DFT results

With LDA (VWN), we obtain for HgO (#154) (uniaxial strain ∥ [0001]: +2.4%) a theoretical Eg^dir of 1.565 eV.
With HSE06 hybrid DFT, we obtain for CaAl2Se4 (#121) a theoretical Eg^dir of 2.958 eV.
With TM, we obtain for Y2Hf2O7 (#12) a theoretical Eg^dir of 4.342 eV.
With rev-vdW-DF2, we obtain for NbVO5 (#31) (under biaxial strain of +2.4% in the (001) plane) a theoretical Eg^dir of 2.100 eV.
Calculations on Ga2Al3P3As2 (#44) with RS-DDH yield a theoretical Eg^dir of 2.243 eV.
Calculations on α-GeSe (uniaxial strain ∥ [010]: +1%) with r2SCAN+rVV10 yield a theoretical Eg^dir of 1.073 eV. When unstrained GeSe (orthorhombic layered, Pnma) is measured, the smallest direct gap is 1.21 eV (300 K, photoreflectance).
With TPSSh, we obtain for PbZnS2 (#31) a theoretical Eg^dir of 2.721 eV.
Calculations on Si5C3 (#121) (uniaxial strain ∥ [001]: -1.5%) with Hartree-Fock yield a theoretical Eg^dir of 6.758 eV.